DFT results

formula; symmetry; system; measured; theory; remark; result
Ag3Ru4; R-3m; +2% biaxial strain in the (0001) plane; -; vdW-DF2; -; volume 17.5 Å³/atom
Sn2As2Se5; P-3m1; P-3m1 order with 14% unlike pairs; -; rev-vdW-DF2; -; volume 25.3 Å³/atom
Ge₃Si₃N₈; R3; -; -; DFT (PBEsol); -; average electron effective mass 0.35 m_e
NaCrSe₂; P3̄m1; -; -; r2SCAN meta-GGA; -; "transverse elastic wave velocity in the polycrystal 2.710 km/s; θ_D from elastic constants 325.2 K"
Ca₃Cu₂O₅; Immm; (010) plane strained biaxially by -1%; -; PBEsol+DMFT; doubtful: the run may have ended in a false, metastable or unconverged electronic or spin state; "largest long-lived d-shell local moment in the paramagnetic state 0.489 Bohr magnetons; maximum instantaneous local moment of a d shell 0.854 Bohr magnetons; quasiparticle mass enhancement 4.537"
W2SeTe3; Pm; +0.75% biaxial strain in the (001) plane; -; r²SCAN+D3(BJ); -; calculated energy band gap 0.00 eV
La₂TaPt₄Si₃; P4̄m2; -; -; DFT (PBEsol); without LO-TO splitting; ω_max(Γ) 359 1/cm
IrTi₄Al₅; P4/mmm; -; -; PET-OMat-S (machine-learned potential); -; bulk modulus B 121 GPa
Sr₂RuCuZn₆; C2/m; (001) plane strained biaxially by +2%; -; BEEF-vdW; -; volume 22.4 Å³/atom
C₄H₆N₂S₂Pb; Pmmn; -; -; r²SCAN+D3(BJ); -; reciprocal of the direction-averaged inverse hole effective mass 1.223 m_e
Nb₃Fe₂Ni; I4/mmm; -; -; r2SCAN meta-GGA; doubtful; magnetic moment 0.25 μB per atom
Pd₅CuCd₄; P4/mmm; -; -; SG4; doubtful: it includes the strain energy of another functional's geometry; formation energy -0.35 eV/atom
W₂RuCo₅; Amm2; uniaxially strained by +1.5% along [010]; -; r²SCAN+rVV10; -; calculated energy band gap 0.00 eV
Sr₆In₂O; Fm3̄m; -; -; DFT (PBEsol); -; DOS within ~0.2 eV of E_F 1.213 states/eV per atom
SrP; C2/m; -; SrP (P-62m): volume = 28.14 Å³/atom (diffraction); SevenNet-0 (machine-learned potential); -; volume 31.2 Å³/atom
Ni₅Co₂Sn; I4/mmm; -; -; r2SCAN meta-GGA; -; magnetic moment 0.76 μB per atom
Rh₇Al; Fm3̄m; -; -; PET-MAD-S 1.6 (machine-learned potential); -; volume 13.6 Å³/atom
Rb₂AuRhF₆; Fm3̄m; -; -; M08-SO; -; calculated minimum direct energy gap 6.340 eV
Cd₇STe₆; R3m; +1% biaxial strain parallel to (0001), zero out-of-plane strain; -; Stillinger-Weber (force field); -; "ΔE vs. the undeformed cell 2.141 meV per atom; avg. in-plane stress (+ = tension) 1.043 GPa"
AlNi5; Cmmm; -; -; PBEsol+DMFT; -; "largest long-lived d-shell local moment in the paramagnetic state 0.186 Bohr magnetons; maximum instantaneous local moment of a d shell 1.018 Bohr magnetons; quasiparticle mass enhancement 1.809"
Cd₄AtI₇; Cm; -; -; DFT-LDA; doubtful; average electron effective mass 0.36 m_e
melilite-type Ba₂CuGe₂O₇; -; -; -; HSE06 hybrid DFT; -; maximum site-projected spin moment 0.770 Bohr magnetons
ZrWSe₂Te₂; P3̄m1; -; -; r²SCAN+rVV10; -; volume 25.1 Å³/atom
triclinic copper(II) tungstate; -; (001) plane strained biaxially by -1.2%; "CuWO4 (triclinic cuproscheelite, P-1): a = 4.709, b = 5.845, c = 4.884 Å (powder x-ray diffraction, on the paper's own axes); unstrained CuWO4 (P-1): density = 7.5 g/cm³ (298 K)"; r2SCAN meta-GGA; -; "unit cell dimension a 4.635 Å; b-axis length 4.838 Å; cell parameter along the c axis 5.944 Å; mass per unit volume 7.833 g/cm³; avg. NN distance r_NN 1.850 Å; shortest W nearest-neighbour distance 1.785 Å"
Au3Mg4; I4/mmm; -; -; PET-OMat-S (machine-learned potential); -; min. optical phonon freq. at Γ (imag. as negative) 40.68 1/cm
MoW3S8; Imm2; -1.5% uniaxial strain along [100], other dimensions held; -; PET-OMat-S+D3(BJ) (machine-learned potential); -; "ΔE vs. the undeformed cell 2.897 meV per atom; longitudinal stress in uniaxial tension (+) or compression (−) -3.583 GPa"
GdPd3B; Pm-3m; -; a = 4.146 Å (diffraction); DFT (PBEsol); doubtful; "mass per unit volume 10.35 g/cm³; avg. NN distance r_NN 2.315 Å; unit cell dimension a 4.276 Å; average Gd-site bond length (12 nearest neighbors) 3.023 Å"
Ti₂Al₇; Fmmm; -; -; EAM (force field); -; "Voigt–Reuss–Hill shear modulus 19.43 GPa; aggregate Young's modulus Y (VRH) 52.75 GPa; Poisson's ratio from the Hill-averaged bulk and shear moduli 0.357; polycrystalline longitudinal elastic wave velocity v_l 5.408 km/s; transverse elastic wave velocity in the polycrystal 2.548 km/s; θ_D from elastic constants 328.6 K"
Ru₄NiGe₅; C2/m; -; -; SevenNet-l3i5 (machine-learned potential); -; bulk modulus B 214 GPa
Ti₃Co₄Cu; R3̄m; -; -; PET-OMat-S (machine-learned potential); -; "C44 36.97 GPa; Poisson's ratio from the Hill-averaged bulk and shear moduli 0.381; polycrystalline longitudinal elastic wave velocity v_l 5.574 km/s; transverse elastic wave velocity in the polycrystal 2.448 km/s; θ_D from elastic constants 354.8 K"
Cs₂PdBi₂; Cmcm; -; -; r2SCAN meta-GGA; -; volume 41.9 Å³/atom
BaAgPS₄; I4̄; -; -; BLYP; doubtful: it includes the strain energy of another functional's geometry; formation energy -0.80 eV/atom